Simulation summary

Q: What does PBE+U give for Na2VF6 in P42/mnm?
A: The max. atomic spin moment ms is 0.990 μ_B.

Q: What does PBE+D3 give for LiCl in P63mc, No. 186?
A: The V/N is 20.0 Å^3/atom.
Experimentally, LiCl (Fm-3m) has a volume of 17.00 Å³/atom (diffraction).

Task: estimate the PBE+D3(BJ) result for NbW3Se8 in Imm2, No. 44.
Answer: V/N 20.1 Å^3/atom

Task: estimate the GGA-PBEsol result for PbSi2CGe2 in P3m1.
Answer: DOS within ~0.2 eV of EF 0.306 states/eV per atom

Q: What does GGA-PBEsol give for Na2BiVO6 in R3?
A: The mh* (harmonic average over directions) is 3.808 mₑ.

Task: estimate the GGA-PBE result for Nb4VC5 in R-3m, No. 166.
Answer: calculated band gap 0.00 eV

Q: What does GGA-PBEsol give for NiPd in R-3m, No. 166 (at the lattice parameters of NiCu)?
A: The calculated band gap is 0.00 eV.

Q: What does EAM (force field) give for PtCu2Al2 in R3m, No. 160 (remark: doubtful: it relaxed to a cell whose proportions differ from the given one's by over 8%)?
A: The Hill-averaged shear modulus GH is 38.18 GPa, the Hill-averaged Young's modulus is 103.5 GPa, the elastic stiffness c11 is 190.9 GPa, the elastic stiffness c12 is 100.2 GPa, the elastic stiffness c13 is 76.53 GPa and the elastic stiffness c33 is 183.9 GPa.

Task: estimate the GGA-PBE result for GaAl6As6Sb in R3m (-0.5% biaxial strain in the (0001) plane).
Answer: cell parameter a 4.086 Å, c 70.57 Å, crystallographic density Dx 3.921 g/cc, average nearest-neighbor distance 2.492 Å, min. Al–1NN distance 2.480 Å and longest center-to-vertex distance in the Al coordination polyhedron 2.590 Å

Task: estimate the DFT-LDA result for Co in Fm-3m.
Answer: V/N 10.0 Å^3/atom
Experimentally, it has a volume of 11.13 Å³/atom (diffraction).

Q: What does PET-OMAD-S (machine-learned potential) give for HfTiSi4 in Amm2, No. 38 (+1.5% [100] uniaxial strain)?
A: The V/N is 15.0 Å^3/atom.

Q: What does rev-vdW-DF2 give for Nb5MoN6 in Amm2 (+1% uniaxial strain along [010])?
A: The DOS within ~0.4 eV of EF is 0.229 states/eV per atom.

Task: estimate the r2SCAN+rVV10 result for PdSeS in Pca21, No. 29 ((001) biaxial strain, ε = +1.6%).
Answer: calculated band gap 0.00 eV
Experiment gives unstrained PdSeS (PdS2 type) a band gap of 0.65 eV.

Q: What does rigid-ion Morse (force field) give for Al2O3 in R3m, No. 160 ((0001) biaxial strain, ε = -3%)?
A: The V/N is 8.5 Å^3/atom.
Experiment gives unstrained Al2O3 (R-3c) a volume of 8.50 Å³/atom (diffraction).

Task: estimate the r²SCAN result for HfSn in Pm-3m (remark: doubtful: it includes the strain energy of another functional's geometry).
Answer: E_form -0.05 eV atom⁻¹

Task: estimate the DFT-LDA result for a two-dimensional structure of Ge2SeTe.
Answer: mh* (harmonic average over directions) 0.122 mₑ

Task: estimate the GFN1-xTB (tight binding) result for SnW2MoS8 in P3m1, No. 156 (uniaxial [11-20] strain of -3%, laterally clamped) (remark: doubtful: it relaxed to a cell whose proportions differ from the given one's by over 8%).
Answer: calculated band gap 0.36 eV

Q: What does GGA-PBEsol give for alpha-Sn in Fd-3m, No. 227?
A: The V/N is 34.9 Å^3/atom.
Experimentally, it has a volume of 34.19 Å³/atom (diffraction).

Q: What does PET-OMAD-S (machine-learned potential) give for CuGaSTe in I212121, No. 24 ((010) biaxial strain, ε = -2.4%)?
A: The V/N is 21.9 Å^3/atom.

Task: estimate the PBE+D3(BJ) result for SbTaP2I2 in P-6m2 (at 1.5 GPa).
Answer: V/N 25.5 Å^3/atom

Task: estimate the GGA-PBE result for GaAl4P5 in I-4m2, No. 119 ((001) in-plane biaxial strain of +1%, no out-of-plane cell relaxation).
Answer: static k value 11.1

Q: What does r2SCAN+D3(BJ) give for B3P2As in I-4m2, No. 119 (-1% [100] uniaxial strain)?
A: The mh* (harmonic average over directions) is 0.248 mₑ, the E_strain is 1.636 meV per atom and the uniaxial stress (tension positive) is -3.919 GPa.

Q: What does GGA-PBE give for Ag3Cu2NiSn2 in Pm, No. 6?
A: The cell parameter a is 5.037 Å, the unit-cell parameter b is 4.565 Å, the c is 5.828 Å, the crystallographic density Dx is 9.254 g/cc, the average nearest-neighbor distance is 2.754 Å and the β (conventional cell) is 90.85 degrees.

Task: estimate the TPSS result for bromellite (BeO).
Answer: V/N 7.0 Å^3/atom
When it is measured, the volume is 6.90 Å³/atom (diffraction).

Task: estimate the DFT-LDA result for In8P3As2Sb3 in Pm, No. 6 (remark: doubtful: it includes the strain energy of another functional's geometry).
Answer: E_form -0.14 eV atom⁻¹

Task: estimate the PET-OMat-S (machine-learned potential) result for ZrTa3C4 in Pmm2, No. 25.
Answer: E_form -0.19 eV atom⁻¹

Q: What does GGA-PBEsol give for PtCuGe2 in Pnnm, No. 58?
A: The DOS within ~0.2 eV of EF is 0.344 states/eV per atom.

Q: What does PET-OMAD-S+D3(BJ) (machine-learned potential) give for Sb2Te3 in R-3m, No. 166 (-0.75% [11-20] uniaxial strain)?
A: The minimum optical phonon frequency ω_min at the Γ point (imaginary modes negative) is 57.26 cm^-1.

Task: estimate the GGA-PBEsol result for Ag2H2OSe in Pm (+4.5% shear strain between [010] and [100]).
Answer: E_strain 0.351 meV per atom and shear stress σs 0.179 GPa

Task: estimate the PET-MAD-S 1.6+D3(BJ) (machine-learned potential) result for W2Mo2SSe7 in P3m1, No. 156 ((0001) biaxial strain, ε = -1.5%).
Answer: E_strain 6.424 meV per atom and direction-averaged in-plane stress σip (positive for tension) -3.444 GPa

Q: What does GGA-PBEsol give for SnGe2Te3 in Immm, No. 71?
A: The E_form is -0.14 eV atom⁻¹.

Q: What does GGA-PBEsol give for LaLuO3 in P3m1, No. 156 (remark: doubtful)?
A: The me* is 1.15 mₑ.